DFT results

YLuIn2O6 in P-3m1 | HSE | computed smallest direct gap 3.753 eV
BaMgF4 in Cmcm, under uniaxial strain of +3% in the [010] direction | HSE | computed smallest direct gap 9.099 eV | energy relative to the unstrained cell 2.098 meV/atom | uniaxial stress, positive in tension 1.817 GPa; vs measured: unstrained BaMgF4 (Cmc21): optical gap = 9.5 eV (absorption onset from transmission and excitation spectra)
RhAsS in Pmn2_1 | HSE | computed smallest direct gap 1.829 eV | median energy of the optical transitions 4.071 eV
SnZnS2 in P63mc | evGW0@r2SCAN | computed smallest direct gap 2.204 eV
Pt2SnGeSe2 in P2_1, (001)-plane biaxial strain: -3% | HLE17 (remark: doubtful: the gap is so narrow that the bands may be crossed or inverted) | computed smallest direct gap 0.611 eV
stannite Cu2CdSnSe4 | B1WC | computed smallest direct gap 0.520 eV; vs measured: band gap = 0.96 eV (tetragonal)
Ga3B3As4Sb2 in P3m1 | r²SCAN (remark: doubtful: the gap is so narrow that the bands may be crossed or inverted) | computed smallest direct gap 0.088 eV
In3Al2P2Sb3 in R3m | B3PW91 | computed smallest direct gap 0.646 eV
Mg2Cd3S2Te3 in R3m | GW (G0W0 from r2SCAN) | computed smallest direct gap 1.557 eV
Bi2AlS4Cl in C2/m, pressurized to 1.5 GPa | HSE | computed smallest direct gap 2.679 eV
CaSnF6 in Fm-3m | HSE | computed smallest direct gap 8.006 eV
Zr3Pt2NiGe3 in P3m1, (11-20)-plane biaxial strain: +1% | HSE | computed smallest direct gap 1.746 eV | hole mass (harmonic mean over directions) 0.432 m_e | energy relative to the unstrained cell 3.192 meV/atom | mean in-plane stress, positive in tension 2.718 GPa
Cs2Ba2AsSb in P4mm | r²SCAN | computed smallest direct gap 1.315 eV
In3PAsSb in Pm, -3.6% strain along the [100] axis, no transverse cell relaxation | B1WC | computed smallest direct gap 0.414 eV | median energy of the optical transitions 4.102 eV
C7H4I2Se in P2_1/m | DD-RSH-CAM | computed smallest direct gap 2.146 eV
WSBr4 in P-1, at 2 GPa | DD-r2SCANH | computed smallest direct gap 2.423 eV
Cu2ZnSnS2Se2 in C2 | HSE | computed smallest direct gap 0.915 eV
Mg6GeO8 in Fm-3m, (001)-plane biaxial strain: -1.6% | GGA-PBEsol | computed smallest direct gap 4.305 eV
SnC in R3m | HSE | computed smallest direct gap 1.735 eV
Al3Ga2P2As3 in Cm | GGA-PBEsol | computed smallest direct gap 1.662 eV
C14H10Br2 in P2_1/c | DD-RSH-CAM | computed smallest direct gap 6.220 eV
N in P2_1 | B1WC | computed smallest direct gap 9.012 eV; vs measured: N2 (Pa-3): optical gap = 8.5 eV (film, 6 K, VUV absorption)
rock-salt YN, under uniaxial strain of +1.5% in the [001] direction | DD-RSH-CAM | computed smallest direct gap 1.551 eV; vs measured: unstrained YN (Fm-3m): smallest direct gap = 1.45 eV (powder, optical absorption edge)
SrPb5Te6 in C2/m, (001)-plane biaxial strain: -1.5% | HSE | computed smallest direct gap 1.496 eV | energy relative to the unstrained cell 2.921 meV/atom | mean in-plane stress, positive in tension -0.886 GPa
Ruddlesden-Popper Sr2TiO4 in I4/mmm, +1% biaxial strain in the (001) plane | DFT-LDA | computed smallest direct gap 2.069 eV
Cs2LiNF6 in Fm-3m, pressurized to 3 GPa | HSE | computed smallest direct gap 4.333 eV
C10H8I2N2Pt in C2/c, pressurized to 4 GPa | HSE03 | computed smallest direct gap 2.020 eV
C4H3OsO4P in Cc, cell parameters taken from C4H3FeO4P | HSE06+D3 | computed smallest direct gap 4.233 eV
Ba4BiTe2I in I4/mmm | evGW@r2SCAN | computed smallest direct gap 1.636 eV
Cu2O in Pn-3m, +2.25% shear strain between [110] and [001] | HSE | computed smallest direct gap 1.938 eV | hole mass (harmonic mean over directions) 0.526 m_e | energy relative to the unstrained cell 0.245 meV/atom | shear stress 0.290 GPa; vs measured: unstrained Cu2O (Pn-3m): band gap = 2.0 eV (bulk), hole mass = 0.61 m_e
TlGaTe2 in Ama2 | r²SCAN | computed smallest direct gap 0.724 eV
Na2TiF6 in P-31m | HSE | computed smallest direct gap 7.129 eV